r2SCAN+rVV10 predicts that maldonite (Au2Bi) has a volume per atom of 21.2 Å^3/atom. As measured, Au2Bi (Fd-3m) has a volume of 20.87 Å³/atom (diffraction).

r2SCAN+rVV10 predicts that a Ba1 I7 Na5(023) slab (No. 63) has a surface formation energy of 0.29 J m⁻².

DD-r2SCANH with spin-orbit coupling gives chalcopyrite CuInS2 a calculated energy band gap of 1.06 eV. In the lab, it shows a band gap of 1.56 eV (powder, optical transmission).

r²SCAN gives a Cu1 Mg2 Zn1(331) slab (No. 225) (remark: on (331), C next to Mg, H to Cu and Mg) a r²SCAN barrier height Eb for dissociative chemisorption of gaseous CH4 of 1.44 eV and a transition-state (TS) energy for CH4 splitting at the r2SCAN level of 1.44 eV.

RPBE gives the (0001) surface of alpha-Ta2C (P-3m1) (slab: large) a RPBE ΔE_ads(*H) of -1.11 eV, an OH adsorption energy using the revised PBE functional of Hammer, Hansen and Nørskov of -1.573 eV and a RPBE adsorption energy difference ΔE_H − ΔE_OH of 0.46 eV.

r²SCAN predicts that YMgFe4 (F-43m) has a mass density of 5.95 g/cc, an E_compound − E_competing phases of 108 meV atom⁻¹, an atomization energy per atom of 4.01 eV atom⁻¹ and an electronic DOS g(EF) of 0.57 per eV per atom.

r²SCAN predicts that Au2 Pd5 Th1 (No. 139) has a formation energy from the elements of -0.58 eV atom⁻¹.

r2SCAN0 predicts that ordered Hf0.875Zr0.125SnF6 (No. 225) has a net magnetization of 0.00 μ_B/atom.

PBEsol predicts that N6 Sc1 Zr5 (No. 12) has a net magnetization of 0.00 μ_B/atom.

r²SCAN predicts that a pyrochlore Tl2Mn2O7(211) slab has a vacuum work function of 5.49 eV.

r2SCAN+rVV10 gives Ag1 Ra1 (No. 194) a formation energy from the elements of -0.17 eV atom⁻¹.

r2SCAN+rVV10 predicts that Ag1 Sb2 Te4 (No. 166) has a bulk modulus of 38 GPa.

r2SCAN, without spin-orbit coupling, over all directions gives ZnAl2O4 spinel (No. 227) a CBM effective mass of 0.38 mₑ.

r²SCAN predicts that P2 Ru1 V1 (No. 26) has a formation energy from the elements of -0.73 eV atom⁻¹.

r2SCAN+rVV10 predicts that Ga1 La1 Se2 (No. 6) has a bulk modulus of 65 GPa.

HSE06 gives Cr1 Cu1 O4 (No. 63) a formation energy from the elements of -1.16 eV atom⁻¹.

r2SCAN+rVV10 gives Ca1 In2 P2 (No. 194) a shear modulus μ of 40 GPa and a Young modulus of 99 GPa.

HSE06 gives Ga4 In12 Ir2 O15 (No. 34) a calculated energy band gap of 2.39 eV.

HSE06 gives As1 Be1 Ge1 P1 (No. 9) a Nv*K* for holes (HSE06) of 1.2, a HSE06 hole effective mass along the lightest direction of 0.18 mₑ, a HSE06-calculated hole mass mh along the highest-mass direction of 0.87 mₑ, a HSE06 minimum direct VB1–VB2 splitting near the VBM of 0.04 eV, an assured hole Fermi surface complexity factor (HSE06) of 1.2 and an assured DOS mass md* for holes from HSE06 of 0.39 mₑ.

r²SCAN predicts that Fe1 Ga1 Ta4 (No. 124) has a volume per atom of 16.4 Å^3/atom.

r²SCAN predicts that Ag1 Al1 Ca2 (No. 63) has a mass density of 3.51 g/cc, an E_compound − E_competing phases of 47 meV atom⁻¹, an atomization energy per atom of 2.92 eV atom⁻¹ and an electronic DOS g(EF) of 0.61 per eV per atom.

r²SCAN predicts that a Ni2 Si2 Th1(112) slab (No. 139) (spin-paired calculation) has a surface formation energy of 1.76 J m⁻².

r²SCAN gives Cu1 O1 Y3 (No. 63) a mass density of 5.64 g/cc, an E_compound − E_competing phases of 40 meV atom⁻¹, an atomization energy per atom of 5.17 eV atom⁻¹ and an electronic DOS g(EF) of 0.68 per eV per atom.

r2SCANh predicts that O9 Sr3 W2 (No. 15) has a calculated smallest direct gap of 4.17 eV, a mass density of 7.15 g/cc and an E_compound − E_competing phases of 20 meV atom⁻¹.